Formula; Space group; System; Functional; Remark; Mean atomic volume [Å³ per atom]; experiment
Al2AsGaN2; I-4m2; -; PET-OMAD-S (machine-learned potential); -; 14.1; -
Nb2O8RuV; Immm; -; GGA-PBEsol; doubtful; 10.9; -
Cu2TlS2; I4/mmm; -; DFT-LDA; -; 17.6; volume 19.09 Å³/atom (diffraction)
GeSi2; Cm; -; PET-MAD-S 1.6 (machine-learned potential); -; 21.0; -
tantalum pentoxide (Ta2O5); I4/mmm; -; GGA-PBEsol; -; 18.8; Ta2O5 (Pmmm): volume 12.73 Å³/atom (diffraction)
GeSi3; R3m; +3% biaxial strain in the (0001) plane; r2SCAN+rVV10; -; 21.7; -
Dy3Ge2Ni; Pnma; -; GGA-PBE; -; 22.3; -
příbramite (CuSbSe2); Pnma; -1.5% biaxial strain in the (001) plane; GGA-PBE; -; 24.2; -
rhombohedral bismuth; -; -; PET-OMat-S (machine-learned potential); -; 36.7; volume 35.07 Å³/atom (78 K, diffraction)
HgZnSTe; R3m; -; PET-OMat-S (machine-learned potential); -; 28.2; -
CsBa2AsBr2; P-6m2; +1.5% biaxial strain in the (0001) plane; r²SCAN; -; 42.3; -
tellurium (Te); Pm-3m; -2% uniaxial strain along [110]; PET-OMat-S (machine-learned potential); -; 32.7; unstrained Te (P3121): volume 34.00 Å³/atom (diffraction)
CdO2Sn; P4/nmm; at 4.5 GPa; r²SCAN; -; 18.6; -
Ba2TiSnO6; P4/mmm; -1.6% biaxial strain in the (100) plane; rigid-ion Morse (force field); -; 13.2; -
Heusler ZrCo2Sn; Fm-3m; -; vdW-DF-C09; -; 15.0; volume 15.13 Å³/atom (diffraction)
beta-Si3N4; P63/m; +2.4% biaxial strain in the (0001) plane; DFT-LDA; -; 10.7; unstrained Si3N4 (P63/m): volume 10.39 Å³/atom (150 K, diffraction)
Al2N4ScY; P4/mmm; -; SCAN; -; 11.1; -
monoclinic tungsten diphosphide; -; +1.2% uniaxial strain along [001]; PET-MAD-S 1.6 (machine-learned potential); -; 14.8; unstrained WP2 (C2/m): volume 14.60 Å³/atom (diffraction)
AsSbSr3; Pm-3m; at 0.5 GPa; BLYP; -; 40.7; -
beta-gallium oxide; C2/m; +1% biaxial strain in the (100) plane; GFN1-xTB (tight binding); -; 11.3; unstrained Ga2O3 (C2/m): volume 10.44 Å³/atom (273 K, diffraction)
C4NbTa3; P-1; C2/m order with 42% unlike pairs; MACE-MPA-0 (machine-learned potential); -; 11.3; -
Co2CuGaO4; C2/m; +0.8% biaxial strain in the (100) plane; DFT-LDA; -; 9.8; -
GeIr2Pd2Si3; Pm; -; GGA-PBE; -; 15.3; -
cubic perovskite lithium niobate; -; -; DFT-LDA; -; 12.0; LiNbO3 (R3c): volume 10.61 Å³/atom (293 K, diffraction)